First-principles data

| formula | space group | case | method | remark | result | experiment |
|---|---|---|---|---|---|---|
| PbTiO3 | P63/mmc | on the lattice of BaTiO3 | PBEsol | without LO-TO splitting | highest zone-center phonon frequency 789 cm-1 | unstrained PbTiO3 (tetragonal, P4mm): highest zone-centre phonon = 794 cm⁻¹ (single crystal, A1(LO3) mode, Raman) |
| WSSe | - | nanosheet | PBE | doubtful | ionization energy 5.04 eV | - |
| Ni3TeO6 | R3 | - | SCAN | - | net magnetic moment 0.20 μB/atom | - |
| ThGeSe | I4/mmm | uniaxial strain ε = +2.4% along [100] | r²SCAN | - | volume 24.5 Å³/atom | - |
| Ta3Ti3C4 | P3m1 | - | PBE | doubtful: it includes the strain energy of another functional's geometry | formation energy -0.56 eV/atom | - |
| YLuO3 | P3m1 | -3% (0001) biaxial strain, out-of-plane dimension fixed | PBE | - | mean electron effective mass 0.57 m_e | - |
| lead metasilicate (PbSiO3) | Cmcm | - | MACE-MPA-0+D3(BJ) (machine-learned potential) | without LO-TO splitting | highest zone-center phonon frequency 714 cm-1 | - |
| CuTaSe3 | Amm2 | - | PBE | doubtful: it includes the strain energy of another functional's geometry | formation energy -0.23 eV/atom | - |
| ordered Ga0.5Al0.5N | P3m1 | (11-20) in-plane biaxial strain of -2.4% | PBE | - | calculated band gap 2.73 eV | - |
| Ni2In3 | P-3m1 | - | PBEsol | - | lattice constant a 4.343 Å; lattice constant c 5.277 Å; density 8.895 g/cm³; mean distance to the nearest neighbour 2.614 Å; shortest distance from In to its first shell of neighbours 2.613 Å; longest distance from In to its first shell of neighbours 3.127 Å | a = 4.39 Å (experimental value quoted from a crystallographic compilation) |
| 1T-platinum diselenide | P-3m1 | - | LDA | - | volume 20.0 Å³/atom | volume = 20.18 Å³/atom (diffraction) |
| Zn4Sn2SiGeN8 | P1 | -2% biaxial strain in the (001) plane | PW91 | - | calculated smallest direct gap 1.439 eV | - |
| ordered ZnS0.5Se0.5 | P-4m2 | - | vdW-DF-C09 | - | calculated smallest direct gap 1.753 eV | - |
| LuYZrTa | Pmm2 | at 8 GPa | r²SCAN | - | density of states within about 0.2 eV of the Fermi level 0.841 states/eV per atom; mean Fermi velocity 2.867 10⁵ m/s | - |
| CoRuAl2 | P4/mmm | - | PBEsol | - | formation energy -0.62 eV/atom | - |
| Pb3P2As4Cl4 | P3m1 | at 4 GPa | LDA | - | volume 21.9 Å³/atom | - |